Compound  Symmetry  System  Method  Remark  Result  expt.
C40 VGe2  P6422  -  PBEsol  -  theoretical density 7.635 g/cm3; average nearest-neighbour interatomic distance 2.577 angstrom; a 4.752 angstrom; c lattice constant 6.546 angstrom; avg. NN distance at the Ge site (10 neighbors) 2.677 angstrom  a = 4.806, c = 6.634 Å (C40 (CrSi2 type), metastable, synthesized at high pressure, X-ray powder diffraction)
Pb2TiMnO6  P4/mmm  +1% biaxial strain in the (001) plane  PBE  -  perpendicular strain ε⊥ along the (001) normal -0.814 %  -
Ge3Hf3N8  Imm2  -  mBJ  doubtful  harmonic mean of the directional hole effective masses 2.496 m0  -
ordered In0.5Ga0.5Se  P4/ncc  -  SevenNet-l3i5 (machine-learned potential)  doubtful: it includes the strain energy of another functional's geometry  energy relative to the Cm phase 10.70 meV atom⁻¹  -
CoCu2Al6  P-3m1  -  PET-OMat-S (machine-learned potential)  -  bulk modulus B 98 GPa  -
ordered Cd0.8Hg0.2Se0.4Te0.6  Imm2  +0.5% biaxial strain in the (100) plane  Stillinger-Weber (force field)  -  energy difference ΔE with respect to the unstrained lattice 0.397 meV atom⁻¹; ⟨σ∥⟩ (tension positive) 0.411 GPa  -
Ag3In  Pm-3m  on the lattice of Mg3In  WC  -  DOS near EF (about ±0.2 eV) 0.380 states/eV per atom; mean carrier speed at the Fermi energy 10.68 10⁵ m/s  -
SnSb2O6  R3  R3 order with 45% unlike pairs  SevenNet-0 (machine-learned potential)  -  formation enthalpy -1.30 eV per atom  -
lanthanum copper oxysulfide  P4/nmm  +1.5% biaxial strain in the (110) plane  PBE  -  a 4.003 angstrom; c lattice constant 8.683 angstrom; theoretical density 5.983 g/cm3; average nearest-neighbour interatomic distance 2.402 angstrom; distance from copper to the closest atom in its first coordination shell 2.432 angstrom; longest Cu bond length in the first coordination shell 2.432 angstrom  unstrained LaCuOS (P4/nmm): a = 3.999, c = 8.53 Å (X-ray diffraction), density 6.14 g/cm³ (measured density)
Co2NiIn  I4/mmm  -1.2% biaxial strain in the (001) plane  PBE  -  cell volume per atom 13.1 Å³/atom  -
ordered W0.5Mo0.5O3  -  freestanding sheet, +0.75% biaxial strain in its plane  PBE  -  energy difference ΔE with respect to the unstrained lattice 1.585 meV atom⁻¹; average in-plane stress (tensile positive) 2.135 N/m  -
Ru2CoNiAl4  Cmmm  -1% biaxial strain in the (001) plane  PBEsol  -  cell volume per atom 12.3 Å³/atom  -
AsTe  Fm-3m  +1% biaxial strain in the (111) plane  LDA  -  energy difference ΔE with respect to the unstrained lattice 0.891 meV atom⁻¹; ⟨σ∥⟩ (tension positive) 0.679 GPa  -
ordered In0.5Al0.5N  P3m1  -1% uniaxial strain along [0001]  PBEsol  -  a 3.316 angstrom; c lattice constant 5.394 angstrom; theoretical density 5.489 g/cm3; average nearest-neighbour interatomic distance 1.949 angstrom; distance from indium to the closest atom in its first coordination shell 2.091 angstrom; longest In bond length in the first coordination shell 2.167 angstrom  -
Ge5As3  Pm-3m  -  PET-OMAD-S (machine-learned potential)  without LO-TO splitting  top zone-centre optical mode 163 cm^-1  -
BaMoP2O8  C2/m  -1% uniaxial strain along [001]  PBEsol  -  largest local magnetic moment (spin contribution) 1.662 Bohr magnetons; energy difference ΔE with respect to the unstrained lattice 0.457 meV atom⁻¹; axial stress under uniaxial loading (tensile positive) -0.819 GPa  BaMoP2O8 (C2/m): ordered moment 1.42 μB (for Mo, with a calculated covalent form factor, at 1.5 K, by neutron diffraction, on a powder)
ZrW2Mo  P2/m  at 20 GPa  LDA  -  DOS near EF (about ±0.2 eV) 0.659 states/eV per atom; mean carrier speed at the Fermi energy 5.740 10⁵ m/s  -
lead chloride  -  freestanding sheet  PBEsol  -  calculated direct band gap 3.587 eV  -
scandium tantalate  P-4m2  at 3 GPa  PET-OMat-S (machine-learned potential)  -  cell volume per atom 10.6 Å³/atom  -
Li2CaGeO4  I-42m  -0.5% biaxial strain in the (001) plane  r2SCAN+rVV10  -  calculated bandgap energy 4.91 eV  -
W3MoO12  I4mm  -  MACE-MPA-0 (machine-learned potential)  -  cell volume per atom 14.5 Å³/atom  -
MoPtSi  I4mm  -  LAK  -  DOS near EF (about ±0.2 eV) 0.816 states/eV per atom; mean carrier speed at the Fermi energy 4.172 10⁵ m/s  -
tungsten disulfide  Pa-3  at 1 GPa  LDA  doubtful: it includes the strain energy of another functional's geometry  ΔH relative to the trigonal prismatic 2H polytype 649.8 meV atom⁻¹  -
PdAuAgSn  R-3m  -  MACE-MPA-0 (machine-learned potential)  -  cell volume per atom 18.4 Å³/atom  -